According to PBEsol, PtAl3 in P4/mmm has an atomic volume of 15.3 Å³ per atom.

According to PBEsol, Cd4ZnSe5 in I-4m2 (+1.6% uniaxial strain along [001]) has an atomic volume of 27.1 Å³ per atom.

According to PET-MAD-S 1.6 (machine-learned potential), Hf3NbTi2C6 in C2/m (-0.5% biaxial strain in the (001) plane) has an atomic volume of 11.4 Å³ per atom.

According to EAM (force field), NiAgCu2 in P4/mmm has an atomic volume of 13.3 Å³ per atom.

According to GFN1-xTB (tight binding), InGaAl2P4 in P3m1 (+1.5% biaxial strain in the (0001) plane) has an atomic volume of 23.3 Å³ per atom.

According to r2SCAN, NbW2Mo2 in Cm ((001) biaxial strain, ε = +1.2%) has an atomic volume of 16.4 Å³ per atom.

According to PET-MAD-S 1.6 (machine-learned potential), InGeSbTe4 in I-4m2 has an atomic volume of 30.9 Å³ per atom.

At the RPBE level, HfNi2Si2 in I4/mmm (-2% uniaxial deformation along [001]) shows an atomic volume of 13.9 Å³ per atom.

According to PBEsol, NaBiZr2O6 in R3 (-2% biaxial strain in the (10-10) plane) has an atomic volume of 13.2 Å³ per atom.

At the r2SCAN+D3(BJ) level, cubic CsPbBr3 in Pm-3m shows an atomic volume of 41.0 Å³ per atom. In experiments on it, the volume is 40.45 Å³/atom (diffraction).

At the PBEsol level, TaCr2 in P63/mmc (P = 20 GPa) shows an atomic volume of 12.6 Å³ per atom. Experiment gives TaCr2 (P63/mmc) at ambient pressure a volume of 14.11 Å³/atom (diffraction).

According to LDA, AgCu5Cl6 in P3m1 (-0.75% uniaxial deformation along [11-20]) has an atomic volume of 18.5 Å³ per atom.

According to PBE, tetragonal perovskite RbTaO3 has an atomic volume of 13.8 Å³ per atom. In experiments on RbTaO3 (C2/m), the volume is 16.53 Å³/atom (diffraction).

At the MACE-MPA-0 (machine-learned potential) level, ordered Ge2.5Si0.5N4 in Pm (+0.5% uniaxial deformation along [010]) shows an atomic volume of 12.3 Å³ per atom.

According to PBEsol, WTi3Si4 in Pmm2 has an atomic volume of 14.5 Å³ per atom.

At the PET-OMAD-S (machine-learned potential) level, A15 Cr3Ge (-1% uniaxial deformation along [110]) shows an atomic volume of 11.5 Å³ per atom.